1. Be2ZnP6 (P-1): HSE06 calculated least direct gap 1.67 eV
2. tetragonal ZnLi2F4 (No. 91): HSE06 calculated least direct gap 7.74 eV
3. orthorhombic TaRb3Te4 (No. 62): HSE06 calculated least direct gap 2.20 eV
4. tetragonal K2SbH (No. 107): HSE06 calculated least direct gap 2.05 eV, calculated band gap with spin-orbit coupling 1.88 eV
5. CsSm2CuSe4 (Cmcm): HSE06 (remark: 4f levels left out) calculated least direct gap 1.74 eV, calculated band gap with spin-orbit coupling 1.59 eV
6. monoclinic Ge7As6 (No. 12): HSE06 calculated least direct gap 1.65 eV, calculated band gap with spin-orbit coupling 1.59 eV
7. cubic RuHfTe (No. 216): HSE06 calculated least direct gap 0.75 eV, calculated band gap with spin-orbit coupling 0.74 eV
8. monoclinic Al3BiTe6 (No. 12): HSE06 calculated least direct gap 1.32 eV, calculated band gap with spin-orbit coupling 1.07 eV
9. tetragonal AlCuSi2P4 (No. 82): HSE06 calculated least direct gap 1.66 eV, density 3.03 g/cm³, energy above competing phases -11 meV/atom
10. MgTaF7 (Imma): HSE06 calculated least direct gap 7.23 eV
11. hexagonal BaO (No. 187): HSE06 calculated least direct gap 3.55 eV, calculated band gap with spin-orbit coupling 3.47 eV [lab value: BaO (Fm-3m): band gap 4.2 eV (single crystal); BaO (NaCl type, Fm-3m): smallest direct gap 3.98 eV (single crystal, 2 K, direct gap at X point)]
12. rhombohedral Ba2SbBr (No. 166): HSE06 calculated least direct gap 1.65 eV
13. Al2Te2S (Imm2): HSE06 calculated least direct gap 3.32 eV, calculated band gap with spin-orbit coupling 2.94 eV
14. orthorhombic SnMgN2: HSE06 calculated least direct gap 2.27 eV, calculated band gap with spin-orbit coupling 2.27 eV [lab value: SnMgN2 (alloy, Fm-3m): band gap 2.3 eV]
15. cubic Mn3Zn2O8 (No. 212): HSE06 calculated least direct gap 3.61 eV, density 5.14 g/cm³, energy above competing phases 9 meV/atom [lab value: Mn3Zn2O8 (ordered spinel): density 5.06 g/cm³ (X-ray density)]
16. monoclinic Al2GaTe3 (No. 12): HSE06+D3 calculated least direct gap 1.64 eV, density 4.79 g/cm³